Calculated properties

Q: What does HSE06@PBE give for B2NP in R3m?
A: The calculated smallest direct gap is 2.311 eV.

Task: estimate the HSE06@PBE result for Al1 Ga1 S3 in Cc.
Answer: calculated smallest direct gap 3.346 eV

Q: What does MS2 give for Ge1 N4 Si2 (010) in P21/m (7.5 Å thin film)?
A: The calculated smallest direct gap is 1.111 eV.

When bulk Ga0.2In0.8P (alloy, F-43m) is measured, the band gap is 1.54 eV (single crystal, 300 K, direct, absorption).
Task: estimate the PBE result for Ga1 In4 P5 (11-20) in R3m (4.1 Å thin film).
Answer: calculated smallest direct gap 2.056 eV

Task: estimate the HSE06 result for a two-dimensional crystal of aurous sulfate in Fddd (layer count 4).
Answer: calculated smallest direct gap 2.789 eV

Task: estimate the HSE06@PBE result for Al1 As1 I1 Na1 (110) in Fmmm (5.9 Å thin film).
Answer: calculated smallest direct gap 1.482 eV

Q: What does PBE give for yttrium orthoscandate in P3m1?
A: The calculated smallest direct gap is 3.919 eV.

Q: What does PBE give for Mg1 S1 Sn1 Te1 (11-20) in R3m (6.1 Å thin film)?
A: The calculated smallest direct gap is 1.707 eV.

Task: estimate the HSE06 result for antifluorite dilithium selenide (111) in Fm-3m (10.3 Å thin film).
Answer: calculated smallest direct gap 4.017 eV

Task: estimate the HSE06 result for the (11-20) surface of InGaAlAs3 in P3m1 (8.3 Å film).
Answer: calculated smallest direct gap 1.849 eV

Q: What does HSE06@PBE give for the (100) surface of ZrOSe in P4/nmm (5.5 Å film)?
A: The calculated smallest direct gap is 1.818 eV.

In the lab, bulk TiO2 (rutile, P42/mnm) shows a smallest direct gap of 3.2 eV.
Q: What does HSE03 give for rutile titanium(IV) oxide (101) in P42/mnm (9.9 Å thin film)?
A: The calculated smallest direct gap is 3.455 eV.

Experimentally, bulk CdCl2 (R-3m) has a band gap of 6.4 eV (single crystal, near-normal-incidence reflectance).
Task: estimate the HSE06@PBE result for a two-dimensional crystal of cadmium dichloride in R-3m (layer count 4).
Answer: calculated smallest direct gap 4.894 eV

When bulk Sb2S3 (Pnma) is measured, the smallest direct gap is 1.72 eV (single crystal, direct, optical absorption).
Q: What does PBE+D3(BJ) give for a sheet of Sb2S3 in R-3m (2 layers)?
A: The calculated smallest direct gap is 0.492 eV.

Q: What does HSE06 give for Si2 Sn1 in P3m1?
A: The calculated smallest direct gap is 0.594 eV.

When bulk Si3N4 (Fd-3m) is measured, the band gap is 5.05 eV.
Q: What does HSE06@PBE give for beta-trisilicon tetranitride (0001) (5.9 Å thin film)?
A: The calculated smallest direct gap is 3.639 eV.

Q: What does PBE give for Ga2Al3As2Sb3 in Cm?
A: The calculated smallest direct gap is 0.361 eV.

Task: estimate the PBE0@PBE result for a two-dimensional crystal of Hf1 S1 Se1 in P3m1 (layer count 4).
Answer: calculated smallest direct gap 3.179 eV

Q: What does PBE+D3(BJ) give for a two-dimensional crystal of S8 Sn3 Zr1 in P2/m (layer count 2)?
A: The calculated smallest direct gap is 1.144 eV.

Q: What does LAK give for Ga2 In1 P1 Sb2 (100) in I-4m2 (8.5 Å thin film)?
A: The calculated smallest direct gap is 0.536 eV.

Experiment gives bulk LiNbO3 (R3c) a smallest direct gap of 4.0 eV (single crystal, 298 K, direct transition).
Q: What does r2SCAN+D3(BJ) give for ilmenite-type lithium metaniobate (10-11) (8.7 Å thin film)?
A: The calculated smallest direct gap is 4.161 eV.

Q: What does r2SCAN give for Al2 As5 In3 (11-20) in R3m (6.3 Å thin film)?
A: The calculated smallest direct gap is 0.922 eV.

Task: estimate the r2SCAN result for titanium orthosilicate in P21.
Answer: calculated smallest direct gap 4.620 eV

Q: What does HSE06 give for Al1 Mg1 O4 Sc1 (11-20) in R3m (6.5 Å thin film)?
A: The calculated smallest direct gap is 5.139 eV.

Task: estimate the PBEsol result for a (110) film of InP (about 8 Å thick, with Sb for the outermost P).
Answer: calculated smallest direct gap 0.647 eV

When bulk InS (orthorhombic, Pnnm) is measured, the smallest direct gap is 2.58 eV (single crystal, 10 K, optical absorption).
Task: estimate the PBE+D3(BJ) result for a two-dimensional crystal of indium(II) sulfide in C2/m (1 monolayer).
Answer: calculated smallest direct gap 2.211 eV

Q: What does HSE06@PBE give for hafnium zirconate in I-4m2?
A: The calculated smallest direct gap is 6.242 eV.

Task: estimate the r2SCAN result for Al1 N2 Y1 (11-20) in R3m (6.8 Å thin film).
Answer: calculated smallest direct gap 1.817 eV

Q: What does HSE06@PBE give for the (100) surface of InGa2P3 in Imm2 (7.9 Å film)?
A: The calculated smallest direct gap is 2.101 eV.

Experiment gives bulk AlAs (zincblende, F-43m) a smallest direct gap of 3.02 eV (300 K, earlier measurement quoted from literature).
Task: estimate the PBE+D3(BJ) result for wurtzite aluminium arsenide (10-10) in P63mc (10.5 Å thin film).
Answer: calculated smallest direct gap 1.752 eV

In the lab, bulk CuInTe2 (I-42d) shows a band gap of 1.06 eV.
Q: What does HSE06 give for the (110) surface of CuInTe2 in I-42d (6.5 Å film)?
A: The calculated smallest direct gap is 1.354 eV.

Task: estimate the HSE06 result for a sheet of In2TeSe in R3m (1 layer).
Answer: calculated smallest direct gap 1.916 eV